Simulation summary

| Compound | Space group | System | Theory | Result | measured |
|---|---|---|---|---|---|
| GaAl2P3 | P3m1, no. 156 | - | GGA-PBEsol | static dielectric constant ε_0 11.2 | - |
| Na2BaNCl | P4/mmm, no. 123 | - | GGA-PBEsol | theoretical density 3.235 g/cc; average nearest-neighbour interatomic distance 2.612 Å; unit-cell edge length a 4.683 Å; lattice parameter c 5.449 Å; Cl-site bond length averaged over the 12 nearest neighbours 3.499 Å | - |
| SiGeN2O | P2_1, no. 4 | (100) biaxial strain, ε = -1% | GGA-PBEsol | effective mass of electrons 0.42 m_0 | - |
| Ba2ZrSnO6 | P4/mmm | - | GGA-PBEsol | calculated band gap 2.25 eV | BaZr0.5Sn0.5O3 (alloy, Pm-3m): band gap = 4.2 eV (UV-vis diffuse reflectance at room temperature) |
| TaSSe | P-6m2 | - | optB88-vdW | density of states within about 0.2 eV of the Fermi energy 0.813 states/eV per atom | - |
| InBP2 | P-4m2, no. 115 | - | GGA-PBE | frequency of the lowest Γ-point optical mode (negative values denote imaginary frequencies) 114.8 cm-1 | - |
| MnFe2CoNi8 | P4/mmm, no. 123 | ε_[001] = -4.5%, uniaxial | GGA-PBE | total magnetic moment per atom 1.31 μB per atom | - |
| Sr2ZnSn3O9 | P4/mmm, no. 123 | at 4.5 GPa | GGA-PBEsol | calculated band gap 0.79 eV | - |